Simulation summary

- CaO₃ in Aea2, no. 41: r2SCAN+rVV10 atomic volume 12 Å³ per atom
- CaC2-type LaC₂: r2SCAN+rVV10 atomic volume 17 Å³ per atom; vs measured: volume = 16.95 Å³/atom (diffraction)
- K₃DyMgHfO₆ in P6₃22, no. 182: HSE06 hybrid DFT atomic volume 14 Å³ per atom
- YFeGe₂ in P2₁/m, no. 11: r2SCAN meta-GGA atomic volume 18 Å³ per atom
- CaCu₂O₄ in I4̄2d, no. 122: r2SCAN meta-GGA atomic volume 13 Å³ per atom
- inverse perovskite LiBaH₃: r2SCAN meta-GGA atomic volume 13 Å³ per atom
- Ge₇As₆ in C2/m, no. 12: r2SCAN meta-GGA atomic volume 32 Å³ per atom
- Au₁₇GaAl₁₈S₃₆ in Amm2, no. 38: HSE06 hybrid DFT atomic volume 19 Å³ per atom
- LaHf₂N₃ in P6₃mc, no. 186: r2SCAN meta-GGA atomic volume 13 Å³ per atom
- Ag2ScIn2TaS8 in P2221: r2SCAN+rVV10 atomic volume 22 Å³ per atom
- Al₂Si₂O₇ in P4₃2₁2, no. 96: r2SCAN meta-GGA atomic volume 9 Å³ per atom
- CsTh2As3 in P-3m1: rev-vdW-DF2 atomic volume 32 Å³ per atom
- HfGe₂ in P4/nmm, no. 129: r2SCAN meta-GGA atomic volume 19 Å³ per atom; vs measured: HfGe2 (Cmcm): volume = 18.03 Å³/atom (diffraction)
- Pd₂PtB in C2/c, no. 15: r2SCAN meta-GGA atomic volume 13 Å³ per atom
- Y₂ON in I4₁/amd, no. 141: r2SCAN+rVV10 atomic volume 14 Å³ per atom
- CsAgTe in P2₁3, no. 198: r2SCAN meta-GGA atomic volume 38 Å³ per atom